Simulation summary

trigonal TaW$_{4}$Mo (P-3m1) by DFT-r2SCAN -> electronic DOS in a window of about ±0.2 eV centered on the Fermi energy 0.346 states/eV per atom, isotropically averaged Drude plasma energy 6.795 eV, unscreened plasma frequency along c 6.454 eV, directionally averaged resistivity–mean free path product 10.05 10⁻¹⁶ Ω m², resistivity–mean free path product in the basal plane 9.750 10⁻¹⁶ Ω m², ρ$_{0λ}$ along c 10.72 10⁻¹⁶ Ω m²
orthorhombic AuPd (Pmmn) by LAK -> volume per atom 17.7 Å³/atom
orthorhombic Si$_{2}$CN$_{4}$ (Aea2), biaxial ε$_{∥}$ = -0.5%, (001) plane by DFT-HSE06 -> computed lowest direct band-gap energy E$_{dir}$ 5.856 eV
rhombohedral RbBiOTe (R3m) by MACE-MPA-0 (machine-learned potential) -> volume per atom 27.6 Å³/atom
NaAuO2 (C2/m) by DFT-r2SCAN (remark: doubtful: it includes the strain energy of another functional's geometry) -> formation energy from the elements -0.93 eV atom⁻¹
orthorhombic V$_{5}$Ir (Cmmm) by WC -> electronic DOS in a window of about ±0.2 eV centered on the Fermi energy 0.788 states/eV per atom
CoNiCuSn2 (P3m1), -1% biaxial strain in the (11-20) plane by vdW-DF-cx -> volume per atom 15.6 Å³/atom
2H-NbSe$_{2}$ (P6$_{3}$/mmc), (0001) in-plane biaxial strain of +4.5%, no out-of-plane cell relaxation by HSE06+D3(BJ) -> lowest optical-branch frequency at the BZ center (negative for an imaginary mode) 17.73 cm-1
tetragonal ordered K$_{0.5}$Na$_{0.5}$MgAs (P4mm) by r²SCAN+D4 (remark: doubtful) -> harmonic average of the effective mass of holes over crystal directions 0.413 m_e
tetragonal Zr$_{4}$FeNi (I422) by MACE-MPA-0 (machine-learned potential) -> highest Gamma-point phonon wavenumber of the calculated cell 199.8 cm-1, ΔH$_{mix}$ relative to Zr$_{2}$Ni (I4/mcm) and Zr$_{2}$Fe (I4/mcm) 8.575 meV atom⁻¹
rhombohedral MgLa$_{2}$ZrO$_{6}$ (R3) by mBEEF -> formation energy from the elements -3.63 eV atom⁻¹
stannite Cu$_{2}$MnSnS$_{4}$ by BEEF-vdW -> magnetic moment 0.62 μ_B/atom [measured: saturation moment per atom 0.5875 μB (in a saturating field, 1.4 K, vibrating-sample magnetometry)]
orthorhombic Cs$_{2}$SICl$_{3}$Br$_{2}$ (Fmm2) by DFT-r2SCAN -> formation energy from the elements -1.11 eV atom⁻¹
TiIrRhAl6 (P4mm) by SCAN -> computed bandgap energy 0.00 eV
CuAu-ordered GaAlN2 (P-4m2) by DFT-r2SCAN -> volumetric mass density 4.745 g/cm^3, average distance from each atom to its closest neighbor 1.906 angstrom, a-axis lattice constant 3.140 angstrom, length of lattice vector c 4.425 angstrom, minimum nearest-neighbour distance for Ga 1.951 angstrom
rhombohedral In$_{7}$P$_{2}$As$_{2}$Sb$_{3}$ (R3m), uniaxial strain ∥ [0001]: -2.4% by DFT-PBEsol (remark: without LO-TO splitting) -> ω$_{max}$(Γ) 302 cm-1
3R-MoS2 (R3m), +2.4% shear strain between [1-100] and [0001] by PET-OMat-S+D3(BJ) (machine-learned potential) -> lowest optical-branch frequency at the BZ center (negative for an imaginary mode) 283.1 cm-1
tetragonal BiGaO$_{2}$S (P4mm) by rVV10 (remark: without LO-TO splitting) -> ω$_{max}$(Γ) 481 cm-1
hexagonal WVRh$_{6}$ (P-6m2) by MACE-MPA-0 (machine-learned potential) -> volume per atom 14.1 Å³/atom
Sr2AgAuO4 (C2/m) by DFT (LDA) -> computed lowest direct band-gap energy E$_{dir}$ 0.727 eV
CaHfCu4Al2 (P-6m2) by DFT-PBEsol -> lowest optical-branch frequency at the BZ center (negative for an imaginary mode) 99.48 cm-1, ab-plane electron-phonon resistivity at 300 K 16.82 uOhm cm, phonon-induced electrical resistivity in the c direction at 300 K 63.55 uOhm cm, electron-phonon coupling constant λ 0.274, 300 K electron mean free path 7.795 nm
trigonal RhPt$_{2}$Ga$_{2}$ (P-3m1) by DFT-HSE06 -> elastic stiffness c33 286.9 GPa, elastic stiffness c44 66.52 GPa, ν$_{VRH}$ 0.332, speed of sound (longitudinal, polycrystalline) 4.524 km s⁻¹, polycrystalline shear wave velocity 2.268 km s⁻¹, elastic Debye temperature θ$_{D}$ 304.6 K
hexagonal ScHfTi$_{4}$ (P-6) by DFT-HSE06 (remark: doubtful: the cell and its end members may not have kept one structure) -> ΔH$_{mix}$ relative to ScTi$_{5}$ (P-62m) and ScHf$_{5}$ (P-62m) 26.64 meV atom⁻¹
cubic TiVMoCu (F-43m) by MACE-MPA-0 (machine-learned potential) (remark: without LO-TO splitting) -> ω$_{max}$(Γ) 205 cm-1
B20 RuGe, uniaxial strain ∥ [001]: -3% by DFT (LDA) -> volume per atom 13.9 Å³/atom
orthorhombic CaZnGa$_{2}$ (Cmcm) by DFT-r2SCAN -> electron-phonon resistivity at 300 K 28.9 uOhm cm
monoclinic Be$_{3}$Mg$_{2}$CdSe$_{6}$ (C2) by r²SCAN+D4 -> harmonic average of the effective mass of holes over crystal directions 0.451 m_e
triclinic ordered CsSbSe$_{0.5}$Te$_{1.5}$ (P1) by DFT-PBEsol -> elastic Debye temperature θ$_{D}$ 89.72 K
tetragonal FePt (P4/nmm) by MS-PBEl (remark: doubtful: it relaxed to a cell whose proportions differ from the given one's by over 8%) -> volume per atom 13.6 Å³/atom [measured: FePt (P4/mmm): volume 13.80 Å³/atom (diffraction)]
Cu3Au-type CrPt$_{3}$ by TM -> magnetic moment 0.70 μ_B/atom [measured: saturation moment per atom 0.545 μB (Cu3Au type, 0 K, ordered state)]
tetragonal PdAgZn (I4mm) by DFT-r2SCAN (remark: doubtful) -> mean magnitude of the group velocity on the Fermi surface 9.456 10⁵ m/s
LaYBi (P4/nmm) by r²SCAN+SOC -> electronic DOS in a window of about ±0.4 eV centered on the Fermi energy 0.891 states/eV per atom